First-principles data

Formula	Symmetry	System	Theory	Remark	Result	lab value
CoPdCu	P3m1	-	PW91	-	calculated VBM–CBM gap 0.00 eV	-
rhombohedral Li1 S3 Ta1	R3c	-	r2SCAN	-	volume per atom 19.2 A^3/atom	-
TlMn6VO12	C2/m	-	PBE+U	-	magnetization M 1.21 μ_B/atom	-
HfSnSi2O8	Pm	+3% biaxial strain in the (001) plane, other dimensions held	HSE06@PBE	-	calculated VBM–CBM gap 3.83 eV	-
orthorhombic Ge1 Mn1 Te2	Pmmm	-	LDA	-	magnetization M 0.00 μ_B/atom	-
rock-salt InP	Fm-3m	-	GFN1-xTB (tight binding)	without LO-TO splitting	ω_max(Γ) 237 cm-1	InP (zinc blende, F-43m): highest zone-centre phonon = 302 cm⁻¹ (confocal micro-Raman)
cubic strontium titanate	Pm-3m	uniaxial strain ε = -2.4% along [111]	PBEsol	-	volume per atom 11.7 A^3/atom	unstrained SrTiO3 (Pm-3m): volume = 11.91 Å³/atom (diffraction)
hafnium disulfide	-	2D sheet	MACE-MPA-0 (machine-learned potential)	-	minimum optical phonon frequency ω_min at the Γ point (imaginary modes negative) 161.1 cm-1	-
trigonal C3 Ta1 Ti1 W1	P3m1	(0001) biaxial strain, ε = -0.5%	PBEsol	-	lattice parameter along the a axis 3.070 Å; lattice parameter c 7.581 Å; mass density 12.04 g cm⁻³; mean nearest-neighbour distance 2.169 Å; d_min(Ta–first shell) 2.190 Å; longest center-to-vertex distance in the Ta coordination polyhedron 2.205 Å	-
CoNiGeSi	Pm	-	LAK	-	density of states within about 0.4 eV of the Fermi energy 0.294 states/eV per atom	-
hexagonal manganese diboride	P6/mmm	-	PBEsol	-	density of states within about 0.4 eV of the Fermi energy 0.260 states/eV per atom; maximum local spin moment 2.110 μ_B	ordered moment = 2.6 μB (for Mn, 77 K)
trigonal Al4 S1 Se1 Te2	P31m	-	PBE+D3(BJ)	-	E_form -0.48 eV/atom	-
LaPtBi	F-43m	on the lattice of DyPtBi	MACE-MPA-0 (machine-learned potential)	-	longitudinal wave velocity of the polycrystalline aggregate 3.940 km/s; transverse acoustic velocity v_T in polycrystalline form 1.755 km/s; θ_D^el 200.9 K	-
ScGa2AlO6	P-6m2	-	r2SCAN	-	calculated lowest direct band-gap energy E_dir 3.300 eV	-
orthorhombic O6 Sr2 Ti1 Zr1	Pmm2	-	SevenNet-0+D3(BJ) (machine-learned potential)	-	volume per atom 13.5 A^3/atom	-
orthorhombic O16 Pb3 Sn9	C222	-	PW91	doubtful: the gap is so narrow that the bands may be inverted	hole effective mass m_h* harmonically averaged over directions 0.936 m0	-
hexagonal Ca1 Ga2 P2	P63/mmc	(0001) biaxial strain, ε = +1.6%	PBE	-	energy difference ΔE with respect to the unstrained lattice 4.587 meV per atom; avg. in-plane stress (+ = tension) 2.216 GPa	-
isoferroplatinum (Pt3Fe)	-	-	SCAN	not the ground state	magnetization M 1.16 μ_B/atom	Fe0.25Pt0.75 (alloy, Fm-3m): saturation moment per atom = 0.94 μB (4.2 K, magnetization)
trigonal Hg1 Pb1 Se1 Te1	P3m1	with the lattice vectors of PbCdSeTe	LDA	-	mean nearest-neighbour distance 2.769 Å; mean bond length between the Hg site and its 4 nearest neighbours 2.673 Å	-
cesium silver antimony chloride double perovskite	-	+3% biaxial (001) strain at constant perpendicular cell length	HSE06@PBE	-	calculated lowest direct band-gap energy E_dir 3.317 eV	-
orthorhombic C4 Si3 Sn1	Amm2	uniaxial strain ε = +0.8% along [100]	PBEsol	-	lattice parameter along the a axis 3.225 Å; unit cell dimension b 6.419 Å; lattice parameter c 9.045 Å; mass density 4.452 g cm⁻³; mean nearest-neighbour distance 1.917 Å; d_min(Sn–first shell) 2.076 Å	-
hexagonal Mo1 S2 Se2 W1	P-6m2	(0001) biaxial strain, ε = +2.4%	PBE+D3(BJ)	-	energy difference ΔE with respect to the unstrained lattice 16.41 meV per atom; avg. in-plane stress (+ = tension) 5.681 GPa	-
orthorhombic H1 Mn1 O2	Pmn21	-	PBEsol	not the ground state	volume per atom 8.1 A^3/atom	H1 Mn1 O2 (Pnma): volume = 8.72 Å³/atom (diffraction)
trigonal N2 W1 Zr1	P-3m1	-	SevenNet-l3i5 (machine-learned potential)	-	G_Hill 108.4 GPa; polycrystalline Young's modulus (Hill) 292.7 GPa; elastic stiffness c11 470.8 GPa; elastic stiffness c12 283.2 GPa; elastic stiffness c13 220.1 GPa; elastic stiffness c33 544.9 GPa	-
orthorhombic Ge2 O6 Sc1 Ta1	Amm2	-	PBEsol	-	conduction-band effective mass 0.55 m0	-
hexagonal Cu1 In1 O4 Sc2	P-6m2	-	PBE	-	volume per atom 13.9 A^3/atom	-
B2 MgSc	Pm-3m	initial space group: Pmma	PBEsol	-	volume per atom 22.6 A^3/atom	-
trigonal Hf1 N3 Nb1 Zr1	P-3m1	-	LAK	-	density of states within about 0.4 eV of the Fermi energy 0.381 states/eV per atom	-
tetragonal Ca1 Hf2 O6 Sr1	P4/mmm	P = 12 GPa	LDA	-	volume per atom 12.6 A^3/atom	-
cubic potassium antimonide	-	-	WC	-	calculated VBM–CBM gap 0.88 eV	band gap = 1.4 eV (cubic, p-type)
rhombohedral Bi1 Ge2 Sb1 Se5	R3m	-	r2SCAN+rVV10	doubtful: the result may have an error that comes from the set-up or the analysis	average distance from the Se site to the atoms in its nearest-neighbour shell 2.868 Å	-
monoclinic Al5 Cu2 Ni1 Rh2	C2/m	-	PBEsol	-	E_form -0.58 eV/atom	-